formula, symmetry, system, functional, volume [Å³/atom], experiment
VHg, P21/m, -, AM05, 17.2, -
tetragonal SrSnO3, -, -2.4% axial strain in the [110] direction, MACE-MPA-0 (machine-learned potential), 13.5, unstrained SrSnO3 (Pnma): volume 13.13 Å³/atom (diffraction)
Au3AgIn3Sb2, I-4m2, "biaxial ε_∥ = -1%, (110) plane", r2SCAN, 23.9, -
C7H7NO3Te, P-1, -, r2SCAN+D3(BJ), 10.6, -
K2Li2TiSe4, C222, -, PBEsol, 26.3, -
LaScPd2InGa, P2/m, -, SevenNet-0 (machine-learned potential), 21.7, -
LaRe2B2, I4/mmm, -, PBEsol, 16.7, -
NbCr2B4, Immm, -, r2SCAN, 8.7, -
HfZr5C6, C2/m, -, PBEsol, 12.6, -
PtCu5Ti4, P3m1, -, MACE-MPA-0 (machine-learned potential), 14.4, -
Rb2TeO2F4, I4/m, -1.5% axial strain in the [100] direction, r2SCAN, 18.8, -
C8H12O4, P-1, P = 2 GPa, r2SCAN+D3(BJ), 7.2, "C8H12O4 (P-1) at ambient pressure: volume 8.83 Å³/atom (296 K, diffraction)"
SrNiCuSi, P63mc, +0.8% axial strain in the [11-20] direction, PBEsol, 18.6, -
NbGe2, I4/mmm, "biaxial ε_∥ = +0.75%, (001) plane", HISS, 16.1, -
CaSn2Zn3O6, P4mm, -, LDA, 15.1, -
NiTi2S4, C2/m, -, r2SCAN, 16.0, -